Calculated properties

compound	space group	case	theory	volume per atom [A^3/atom]	expt.
BaPbHf₂O₆	P4/mmm	-	GGA-PBEsol	14.3	-
Sc₂Ge₂Te₅	P3̄m1	uniaxially strained by +2.4% along [112̄0]	rev-vdW-DF2	28.9	-
Li₂MgSi₂O₆	R3̄	P = 9 GPa	rigid-ion Morse (force field)	8.7	-
Ge₂SSe	R3̄m	P = 1 GPa	GGA-PBEsol	20.0	-
MgZn4S4Se	R3m	-	GGA-PBEsol	20.5	-
MoSn2	P6222	-	DFT-LDA	19.0	-
LiAgH₃	R3c	-	GGA-PBE	9.6	-
cinnabar-type mercury telluride	-	-	PET-OMat-S (machine-learned potential)	33.8	HgTe (F-43m): volume 34.01 Å³/atom (diffraction)
MgCdNF	P3m1	(0001)-plane biaxial strain: -1.5%	PET-OMat-S (machine-learned potential)	15.7	-
Zn₃SSe₂	I4̄m2	-	r²SCAN	21.6	-
GaAlSb₂	P4̄m2	-	AM05	29.0	-
Ge₅Si₃	R3m	-	SevenNet-0 (machine-learned potential)	22.2	-